1. orthorhombic Mg3PAs in Pmm2, #25, +3% biaxial strain in the (010) plane, other dimensions held: GGA-PBEsol energy relative to the unstrained structure 14.29 meV per atom, half-trace of the in-plane stress tensor (compression negative) 3.162 GPa
2. ScNbCo2Sn2 in R3m: PET-OMat-S (machine-learned potential) stiffness matrix element C44 54.31 GPa, Poisson's ratio (Voigt–Reuss–Hill average) 0.342, longitudinal sound velocity vl (polycrystalline) 4.770 km/s, speed of sound (shear waves, polycrystal) 2.335 km/s, Debye temperature from elastic constants 294.6 K
3. tetragonal WCrN in P4/nmm, #129, +2% uniaxial strain along [110]: GGA-PBEsol computed band gap Eg 0.0 eV
4. cubic TmNi4Ge12 in Im-3, #204: GGA-PBE cell parameter a 8.381 Å
5. orthorhombic La-123: GGA-PBEsol (remark: doubtful) density of states N(E) averaged over approximately EF ± 0.4 eV 0.405 states/eV per atom
6. rhombohedral ScGa2AlO6 in R3, #146, -2.25% biaxial strain in the (0001) plane: DFT-LDA (remark: doubtful) hole effective mass (harmonic mean over directions) 2.001 m_e
7. AgLiSb2F12 in R-3m: HSE06@PBE computed direct gap Eg,dir 3.845 eV
8. Ta7Fe6 in R-3m, +1.6% biaxial strain in the (0001) plane: CHGNet 0.3.0 (machine-learned potential) volume 15 Å3/atom
9. trigonal SrMg2N2 in P-3m1, #164: GW (G0W0@PBE) computed band gap Eg 2.6 eV
10. Al2PAs in P-4m2, +1.2% biaxial strain in the (001) plane: PET-MAD-S 1.6 (machine-learned potential) volume 22 Å3/atom
11. fluorite-type lutetium dihydride in Fm-3m, #225, -0.5% biaxial strain in the (111) plane: CHGNet 0.3.0 (machine-learned potential) volume 11 Å3/atom [lab value: unstrained LuH2 (Fm-3m): volume 10.62 Å³/atom (diffraction)]
12. trigonal ordered Sn0.125Si0.875C in P3m1, #156, +0.8% biaxial strain in the (0001) plane: GGA-PBE energy relative to the unstrained structure 2.190 meV per atom, half-trace of the in-plane stress tensor (compression negative) 3.973 GPa
13. trigonal W2MoN3 in P3m1, #156, -2% biaxial strain in the (0001) plane: PET-MAD-S 1.6 (machine-learned potential) volume 12 Å3/atom
14. monoclinic Cd6S3Se2Te in Cm, #8, -0.5% uniaxial strain along [001]: GGA-PBEsol (remark: doubtful: the differences between the cells may be largely numerical noise or rounding) CBM effective mass 0.08 m_e
15. tetragonal ordered In0.5Sc0.5N in P4/mmm, #123: DFT-LDA K0 208 GPa
16. monoclinic PdPt3Ge4 in Pm, #6, +2.25% biaxial strain in the (010) plane: GGA-PBE d_max from Ge to its first coordination shell 2.732 Å, (010) out-of-plane strain -2.829 %
17. orthorhombic PtNiGe2 in Pmc21, #26, -3% uniaxial strain along [001]: r²SCAN volume 15 Å3/atom
18. Sc2MgHfO6 in R-3, at 3 GPa: r²SCAN+rVV10 volume 12 Å3/atom
19. HfTi7N8 in P2/m, -1.5% biaxial strain in the (100) plane: DFT-LDA density of states N(E) averaged over approximately EF ± 0.4 eV 0.370 states/eV per atom, energy relative to the unstrained structure 8.915 meV per atom, half-trace of the in-plane stress tensor (compression negative) -10.34 GPa
20. tetragonal PtNi3Ge2Si2 in P4mm, #99, -3% biaxial strain in the (001) plane: GGA-PBE volume 13 Å3/atom
21. tetragonal Cu2TlTe2 in I4/mmm, #139, at 1 GPa: GGA-PBE cell parameter a 3.992 Å, lattice parameter c 15.47 Å, ρ 7.903 g/cc, avg. NN distance rNN 2.815 Å, shortest Tl–neighbor distance in the first coordination shell 3.551 Å, d_max from Tl to its first coordination shell 4.353 Å [lab value: Cu2TlTe2 (I4/mmm) at ambient pressure: c = 15.21 Å (single crystal, single-crystal X-ray diffraction)]
22. orthorhombic lead bromide in Cmce, #64, +1% biaxial strain in the (001) plane, other dimensions held: rev-vdW-DF2 computed direct gap Eg,dir 2.513 eV [lab value: unstrained PbBr2 (Pnma): band gap 4.1 eV (8 K, two-photon excitation spectroscopy)]
23. Sn3GeO8 in P3m1: MACE-MPA-0 (machine-learned potential) ΔHf -1.4 eV atom⁻¹
24. orthorhombic InGa2As3 in Imm2, #44, +4.5% uniaxial strain along [001]: GFN1-xTB (tight binding) energy relative to the unstrained structure 8.037 meV per atom, uniaxial stress σ (positive in tension) 2.463 GPa